With DFT (LDA), we obtain for indium monoantimonide-I (110) (13.8 Å thick film) a CBM depth below vacuum of 4.10 eV. Measurements on the (110) surface of InSb (F-43m) find an electron affinity of 4.59 eV (single crystal, (110) face, photoelectric threshold minus gap).
Calculations on tetragonal TiVO<sub>4</sub> (100) (P-42<sub>1</sub>m) (9.1 Å thick film) with DFT (r2SCAN) yield a CBM depth below vacuum of 5.53 eV.
With revPBE, we obtain for cubic gallium monophosphide (110) (17.5 Å thick film) a CBM depth below vacuum of 4.00 eV. In the lab, it shows an electron affinity of 3.74 eV ((110) face, photoemission ionisation energy less the band gap).
Calculations on trigonal Li<sub>2</sub>SnN<sub>2</sub> (10-11) (P-3m1) (10.1 Å thick film) with DFT-PBEsol yield a CBM depth below vacuum of 2.68 eV.
Calculations on the (0001) surface of β-Ge3N4 (P63/m) (4.7 Å film) with DFT-PBE yield a CBM depth below vacuum of 5.77 eV.
Calculations on a (001) thin film of ordered Hf<sub>0.5</sub>Ti<sub>0.5</sub>O<sub>2</sub> (slab thickness of about 7 Å, indexed in the ordered cell, O atoms nearest the surface replaced with Te) with hybrid DFT (HSE06) yield a CBM depth below vacuum of 4.26 eV.
With PBEsol+D3(BJ), we obtain for orthorhombic ordered In<sub>0.5</sub>Ga<sub>0.5</sub>P (100) (Pmn2<sub>1</sub>) (4.0 Å thick film) a CBM depth below vacuum of 3.64 eV.
Calculations on monoclinic ordered Hf<sub>0.5</sub>Zr<sub>0.5</sub>O<sub>2</sub> (010) (P2<sub>1</sub>/m) (7.1 Å thick film) with DFT-PBEsol yield a CBM depth below vacuum of 2.30 eV.
With HSE06@PBE, we obtain for a two-dimensional crystal of orthorhombic Sn<sub>3</sub>ZnO<sub>4</sub> (Pmm2) (1 monolayer) (remark: doubtful) a CBM depth below vacuum of 2.14 eV.
With PBE+D4, we obtain for a sheet of Cd2In2O5 (P-3m1) (2 layers) a CBM depth below vacuum of 7.19 eV.
With hybrid DFT (HSE06), we obtain for trigonal In<sub>3</sub>PAs<sub>2</sub> (11-20) (P3m1) (8.5 Å thick film) a CBM depth below vacuum of 3.74 eV.
Calculations on a two-dimensional crystal of orthorhombic germanium(II) selenide (thickness of 2 layers) with rev-vdW-DF2 yield a CBM depth below vacuum of 3.72 eV. Experiment gives GeSe (Pnma) an electron affinity of 4.27 eV (ionisation energy less the band gap).
Calculations on tetragonal PbSnSe<sub>2</sub> (100) (P4/nmm) (8.7 Å thick film) with PBE0@PBE yield a CBM depth below vacuum of 3.17 eV.
With rev-vdW-DF2, we obtain for tetragonal ordered Sc<sub>0.8</sub>In<sub>0.2</sub>N (001) (I4/m) (6.8 Å thick film) a CBM depth below vacuum of 2.96 eV.
Calculations on anatase hafnium(IV) oxide (001) (I4<sub>1</sub>/amd) (13.1 Å thick film) with DFT (r2SCAN) yield a CBM depth below vacuum of 2.06 eV. In experiments on HfO2 (phase not stated), the electron affinity is 2.5 eV.
Calculations on the (010) facet of orthorhombic silicon(IV) oxide (SiO<sub>2</sub>) (Pna2<sub>1</sub>) (10.6 Å thick film) with DFT-PBEsol yield a CBM depth below vacuum of 4.26 eV. In the lab, SiO2 (phase not stated) shows an electron affinity of 0.9 eV.
Calculations on the (001) facet of tetragonal zirconium orthogermanate (ZrGeO<sub>4</sub>) (I4<sub>1</sub>/a) (10.5 Å thick film) with DFT-PBE yield a CBM depth below vacuum of 3.57 eV.
Calculations on a (100) thin film of zirconium(IV) oxide (ZrO<sub>2</sub>) (roughly 7 Å in thickness, outermost O sites occupied by Se) with DFT (r2SCAN) yield a CBM depth below vacuum of 5.26 eV.
With DFT (r2SCAN), we obtain for tetragonal thallium monoselenide (101) (I4/mcm) (10.8 Å thick film) a CBM depth below vacuum of 4.18 eV.
Calculations on a two-dimensional crystal of 1T-SnSSe (thickness of 3 layers) with r²SCAN+rVV10 (remark: doubtful) yield a CBM depth below vacuum of 5.82 eV.
With DFT (r2SCAN), we obtain for the (11-20) surface of Sn2Si3C2Ge3 (R3m) (3.7 Å film) a CBM depth below vacuum of 4.40 eV.
With PBE+D4, we obtain for a two-dimensional crystal of orthorhombic GaTeCl (Pnnm) (thickness of 2 layers) a CBM depth below vacuum of 4.32 eV.
With HSE06@PBE, we obtain for a two-dimensional crystal of paraguanajuatite (dibismuth triselenide) (1 monolayer) a CBM depth below vacuum of 4.84 eV.
Calculations on tetragonal GeTiO<sub>4</sub> (100) (P-42<sub>1</sub>m) (4.6 Å thick film) with DFT (r2SCAN) yield a CBM depth below vacuum of 4.97 eV.
With PBE+D3(BJ), we obtain for monoclinic InGaO<sub>3</sub> (100) (12.7 Å thick film) a CBM depth below vacuum of 4.98 eV.
Calculations on the (010) surface of GeSiO4 (Cmmm) (9.2 Å film) with DFT-PBEsol yield a CBM depth below vacuum of 5.53 eV.
Calculations on orthorhombic TiCrO<sub>4</sub> (100) (Pmn2<sub>1</sub>) (7.3 Å thick film) with WC yield a CBM depth below vacuum of 5.25 eV.
Calculations on ilmenite-type sodium metabismuthate (11-20) (8.4 Å thick film) with DFT (r2SCAN) yield a CBM depth below vacuum of 5.84 eV.
Calculations on monoclinic CdSe<sub>2</sub>O<sub>5</sub> (001) (C2/c) (10.4 Å thick film) with PBEsol+D3 yield a CBM depth below vacuum of 3.50 eV.
Calculations on a (11-20) thin film of ordered In<sub>0.5</sub>Ga<sub>0.5</sub>N (film thickness ~8 Å, plane indexed on the ordered lattice) with PW91 yield a CBM depth below vacuum of 4.62 eV.
Calculations on rhombohedral CdHgSTe (11-20) (R3m) (8.7 Å thick film) with hybrid DFT (HSE06) yield a CBM depth below vacuum of 4.14 eV.
Calculations on a two-dimensional crystal of ordered AlTe<sub>0.5</sub>Se<sub>0.5</sub> with DFT-PBEsol (remark: doubtful) yield a CBM depth below vacuum of 3.73 eV.